Simulation summary

Formula  Symmetry  Functional  B_0 [GPa]  measured
tetragonal In3Te4Tl  I422, No. 97  r2SCAN meta-GGA  23  -
hexagonal Li3Sn4Zn2  P63/mmc, No. 194  r2SCAN meta-GGA  41  -
orthorhombic H2Ta3  Cccm, No. 66  r²SCAN+rVV10  219  -
cubic AlFeRuV  F-43m, No. 216  r2SCAN meta-GGA  245  -
orthorhombic GaO2Tl  P212121, No. 19  r²SCAN+rVV10  74  -
tetragonal CuMoTi2  P4/mmm, No. 123  r2SCAN meta-GGA  152  -
monoclinic ordered RuGe0.5Si0.5  P21, No. 4  r2SCAN meta-GGA  202  -
monoclinic InSe3TeTl3  Cm, No. 8  r²SCAN+rVV10  29  -
monoclinic Hf2N3Ti2  C2/m, No. 12  r2SCAN meta-GGA  232  -
tetragonal GeP4SnZn2  I-4, No. 82  r²SCAN+rVV10  81  -
tetragonal In2S3  I41/amd, No. 141  r2SCAN meta-GGA  57  bulk modulus 63 GPa (powder, high-pressure X-ray diffraction)
trigonal ordered Ge0.75Si0.25O2  P3221, No. 154  r2SCAN meta-GGA  43  -